## rhombohedral MgCaP2Se6 [R3], 2D form, 1 layer thick
r²SCAN+rVV10 results
calculated minimum vertical band gap: 2.500 eV

## orthorhombic silicon(IV) selenide [Ibam], Cu(Si), on 1 of 12 sublattice sites
vdW-DF2 results
remark: doubtful: it includes the strain energy of another functional's geometry
substitution energy E_sub: 2.4 eV

## CoPd [P-3m1]
PBEsol+DMFT results
calculated VBM–CBM gap: 0.0 eV
experiment: Pd0.5Co0.5 (alloy): band gap 0 eV (metallic, no gap)

## VNi3 [P63/mmc]
HSEsol results
volume per atom: 10 Å³/atom
experiment: VNi3 (I4/mmm): volume 11.31 Å³/atom (diffraction)

## orthorhombic CoNa2Se2 [Ibam], Li(Co), on 1 of 6 sublattice sites
DFT-PBEsol results
remark: not the ground state
unit cell dimension a: 6.393 Å
b lattice parameter: 11.88 Å
unit-cell edge length c: 5.814 Å
doped-site bond distance d_avg, averaged over the 4 nearest neighbours: 2.475 Å
relative change in mean atomic volume: 1.478 %

## monoclinic Zn3HgTe4 [Pm], V(Te)× (site 3 of 4), 32-atom simulation cell, with respect to the elemental phases
DFT-PBEsol results
formation energy: 1.9 eV

## orthorhombic AuGdBaSe3 [Cmcm]
DFT-PBEsol results
unit cell dimension a: 4.201 Å
b lattice parameter: 13.99 Å
unit-cell edge length c: 10.61 Å
experiment: a = 4.212, b = 14.036, c = 10.657 Å (diffraction, on the paper's own axes)

## rhombohedral RuCoSr3O6 [R-3c], Nb(Ru), on 1 of 4 sublattice sites
DFT-r2SCAN results
remark: doubtful: the run may have ended in a false, metastable or unconverged electronic or spin state
calculated energy gap between occupied and unoccupied states: 0.047 eV

## VGeSb, (100) film, about 7 Å thick (on the ordered crystal's own axes)
DFT (LDA) results
work function: 4.7 eV

## orthorhombic SrSb2Se4 [Fdd2], Sb(Sr)×, 28-atom simulation cell, with respect to the elemental phases
DFT-HSE06 results
remark: doubtful: it includes the strain energy of another functional's geometry
formation energy: 4.9 eV

## hexagonal SnCu2Sr [P6_3/mmc]
DFT-r2SCAN results
mean density of states in a window of roughly ±0.2 eV centred on E_F: 0.327 states/eV per atom
G_VRH: 28.23 GPa
modulus of elasticity (Hill average): 72.43 GPa
stiffness matrix element C11: 139.9 GPa
stiffness matrix element C12: 59.63 GPa
stiffness matrix element C13: 12.79 GPa

## Ta2VMo3 [P4/mmm], (110) surface, 8.9 Å film
DFT-HSE06 results
calculated VBM–CBM gap: 0.0 eV

## tetragonal AgPd14Cr [P4/mmm], V(Pd)× (site 1 of 5), 32 atoms per supercell
DFT-HSE06 results
remark: doubtful
net magnetic moment of the simulation cell (spin only): 0.852 Bohr magnetons

## triclinic Sn5TeSe5 [P-1], V(Sn)× (site 1 of 3), 33 atoms per supercell
HSEsol results
mean density of states in a window of roughly ±0.4 eV centred on E_F: 0.365 states/eV per atom

## trigonal Sn4TaS6Se4 [P3m1]
TASK results
mean density of states in a window of roughly ±0.4 eV centred on E_F: 0.157 states/eV per atom

## monoclinic BiAu2In [Pm], V(In)×, 24-atom simulation cell, with respect to the elemental phases
DFT-PBEsol results
formation energy: 1.2 eV

## alpha-AuTi, Rh(Au), on 1 of 16 sublattice sites
TM results
mean density of states in a window of roughly ±0.4 eV centred on E_F: 0.639 states/eV per atom

## tetragonal Co2Mg2Ge [P4/mbm]
DFT-PBEsol results
B_0: 112 GPa

## WMoRu6 [P-3m1], (10-11) surface, 8.3 Å film
DFT (LDA) results
work function: 4.8 eV

## rhombohedral Ge3Te4 [R-3m], Co(Ge) (site 1 of 2), on 1 of 12 sublattice sites
r²SCAN+rVV10 results
mean density of states in a window of roughly ±0.4 eV centred on E_F: 0.425 states/eV per atom

## tetragonal Ga2CuPdBa(110) surface [P4/nmm], 4.4 Å thin film
DFT-PBEsol results
mean density of states in a window of roughly ±0.2 eV centred on E_F: 0.425 states/eV per atom

## AlCu2Mn Heusler alloy
PBEsol+SOC results
mean density of states in a window of roughly ±0.4 eV centred on E_F: 0.382 states/eV per atom
largest local spin magnetic moment μ_spin: 3.396 Bohr magnetons
maximum absolute m_orb over all atomic sites: 0.005 Bohr magnetons
experiment: ordered moment 4 μB (Heusler, for Mn)

## Ag3Au5Ga6 [Amm2]
N12 results
mean density of states in a window of roughly ±0.4 eV centred on E_F: 0.349 states/eV per atom

## hexagonal Sn2MnZr6 [P-62m]
DFT-PBEsol results
B_0: 115 GPa